Computed values

compound; symmetry; observed; functional; remark; result
ScCdBa2Te4I; Cmc2_1; -; DFT-r2SCAN; -; calculated bandgap 1.2 eV
K2GeF6; P-3m1; volume 14.13 Å³/atom (diffraction); DFT-HSE06; -; atomic volume 15 Å³ per atom
Na2B2S5; Cmcm; -; DFT-PBE; -; total magnetic moment per atom 0.0 μB per atom
NiWSi; P-62m; -; DFT-r2SCAN; -; formation energy -0.3 eV/atom
Fe2F5·2H2O; Imma; saturation moment per atom 0.0923 μB; r²SCAN+U; the magnetic order is undecided; total magnetic moment per atom 0.0 μB per atom
AlFe2O4 spinel; Fd-3m; -; r²SCAN+U; -; "current spin polarization P (maximized over direction) 0.0 %; maximum altermagnetic spin splitting 0.00 eV; average AM spin splitting 0.000 eV; stabilization energy of the best altermagnetic state over the best non-altermagnetic state -9.7 meV per magnetic atom"
AlMgSe2Br; P3m1; -; r²SCAN+rVV10; -; total magnetic moment per atom 0.0 μB per atom
NiK2P2; Cmcm; volume 24.76 Å³/atom (diffraction); DFT-PBE; -; atomic volume 25 Å³ per atom
Rh2LuB2; Fddd; -; DFT-PBE; -; atomic volume 14 Å³ per atom
Al2NaKS4; P2_1; -; r²SCAN+rVV10; -; energy relative to competing phases 35 meV/atom
Ti6Ca6GeF40; P-1; -; r²SCAN+U; -; formation energy -3.7 eV/atom
Dy4Cs2O7; P-31m; -; DFT-r2SCAN; 4f moments left out; total magnetic moment per atom 0.0 μB per atom
kotulskite (PdTe); -; -; DFT-PBE; -; total magnetic moment per atom 0.0 μB per atom
YBiO2Br2; P4/nmm; -; r²SCAN+rVV10; -; total magnetic moment per atom 0.0 μB per atom
AlZr2; I4/mmm; -; DFT-r2SCAN; -; total magnetic moment per atom 0.0 μB per atom
Rh4Co3Li; I4/mmm; -; DFT-r2SCAN; -; "density 9.69 g/cm3; energy relative to competing phases 25 meV/atom; crystal binding energy relative to isolated atoms 4.74 eV/atom; Fermi-level density of states 0.68 per eV per atom"
VEuO3; Pm-3m; -; DFT-PBE; -; total magnetic moment per atom 1.3 μB per atom
cattierite (CoS2); -; saturation moment per atom 0.3 μB (cubic pyrite); DFT-r2SCAN; -; total magnetic moment per atom 0.3 μB per atom
alpha-FeSO4; -; density 3.65 g/cm³ (α, CrVO4 type, powder, X-ray density); r²SCAN+U; -; "density 3.62 g/cm3; energy relative to competing phases -65 meV/atom"
TiAlAc2O6; C2/m; -; r²SCAN+U; -; "largest local moment 0.68 μ_B; magnetisation μ_0M 0.09 T; ferromagnetic stabilization energy relative to the lowest competing magnetic order 1 meV per magnetic atom"
BeLi5AsS2; P3m1; -; DFT-r2SCAN; -; atomic volume 15 Å³ per atom
TiNaSi2O6 pyroxene; C2/c; -; DFT-PBE; -; total magnetic moment per atom 0.1 μB per atom
Ta2Mn5O12; R-3; -; DFT-r2SCAN; -; calculated bandgap 1.4 eV
BaAgP; P63/mmc; -; DFT-r2SCAN; -; formation energy -0.9 eV/atom
Cr2KH7; Amm2; -; DFT-r2SCAN; -; "largest local moment 2.12 μ_B; magnetisation μ_0M 0.00 T; ferromagnetic stabilization energy relative to the lowest competing magnetic order -48 meV per magnetic atom"
Mn3NiSi4; R3; -; DFT-r2SCAN; -; "largest local moment 1.85 μ_B; magnetisation μ_0M 0.66 T; Fermi-level spin polarization magnitude 73 %; ferromagnetic stabilization energy relative to the lowest competing magnetic order 11 meV per magnetic atom"
ScCuPN3; Cc; -; DFT-HSE06; -; "calculated smallest direct gap 2.98 eV; density 4.47 g/cm3"
Zr2NS; P-3m1; -; r²SCAN+rVV10; -; formation energy -1.8 eV/atom
Cl4O3; P-1; -; DFT-r2SCAN; -; total magnetic moment per atom 0.0 μB per atom
TaLiS3; C2/m; -; DFT-r2SCAN; -; "density 4.63 g/cm3; energy relative to competing phases 14 meV/atom; crystal binding energy relative to isolated atoms 4.90 eV/atom"
LiAlC2O6; P-31c; -; DFT-HSE06; -; "calculated smallest direct gap 7.06 eV; density 2.85 g/cm3; energy relative to competing phases 14 meV/atom"
Pd3As5Br21; P-1; -; r²SCAN+rVV10; -; calculated bandgap 1.3 eV